Calculated properties

With PET-OMat-S (machine-learned potential), we obtain for PtSi4Ti in R-3m, no. 166 (remark: without LO-TO splitting) a top zone-centre optical mode of 362 cm-1. With revPBE, we obtain for B2 AlRu in Pm-3m (remark: without LO-TO splitting) a top zone-centre optical mode of 311 cm-1. Calculations on GaIn2PSb2 in I-4m2, no. 119 (-1% [001] uniaxial strain) with DFT (PBEsol) (remark: without LO-TO splitting) yield a top zone-centre optical mode of 284 cm-1. With DFT (PBE), we obtain for La4MgOS6 in P63mc (on the lattice of La4MnOS6) (remark: without LO-TO splitting) a top zone-centre optical mode of 366 cm-1. With DFT (r2SCAN), we obtain for rock-salt HfN (+2.25% (001) biaxial strain) (remark: without LO-TO splitting) a top zone-centre optical mode of 520 cm-1. With MACE-MPA-0+D3(BJ) (machine-learned potential), we obtain for AuLi3O2 in R-3c, no. 167 (remark: without LO-TO splitting) a top zone-centre optical mode of 655 cm-1. Calculations on a two-dimensional (2D) nanosheet of InTe (lattice parameters set to InSe values) with DFT (PBE) (remark: without LO-TO splitting) yield a top zone-centre optical mode of 212 cm-1. Calculations on MoSe2Te2W in P-6m2, no. 187 (-1.2% (0001) biaxial strain) with rev-vdW-DF2 (remark: without LO-TO splitting) yield a top zone-centre optical mode of 334 cm-1. With DFT (PBEsol), we obtain for GeO6SnZn2 in R3, no. 146 (remark: without LO-TO splitting) a top zone-centre optical mode of 695 cm-1. With DFT (r2SCAN), we obtain for InLiO in P4/mmm, no. 123 (remark: without LO-TO splitting) a top zone-centre optical mode of 381 cm-1. With DFT (PBEsol), we obtain for rock-salt CSi in Fm-3m, no. 225 (+2% (001) biaxial strain) (remark: without LO-TO splitting) a top zone-centre optical mode of 523 cm-1. When unstrained CSi (3C (zinc blende), F-43m) is measured, the highest zone-centre phonon is 797.5 cm⁻¹ (292 K, FTIR reflectance). With DFT (PBE), we obtain for Ba2ZrTiO6 in Amm2 (-2% biaxial strain in the (100) plane) (remark: without LO-TO splitting) a top zone-centre optical mode of 657 cm-1. Calculations on rock-salt NZr with DFT (PBE) (remark: without LO-TO splitting) yield a top zone-centre optical mode of 477 cm-1. Calculations on CoCuPt2 in R3m, no. 160 with PET-OMat-S (machine-learned potential) (remark: without LO-TO splitting) yield a top zone-centre optical mode of 262 cm-1. Calculations on Ag3NO4 in P-43n, no. 218 with MACE-MPA-0 (machine-learned potential) (remark: without LO-TO splitting) yield a top zone-centre optical mode of 677 cm-1. With AM05, we obtain for Mg2Si in Fm-3m, no. 225 (remark: without LO-TO splitting) a top zone-centre optical mode of 283 cm-1. In experiments on Mg2Si (Fm-3m), the highest zone-centre phonon is 267 cm⁻¹ (at 300 K).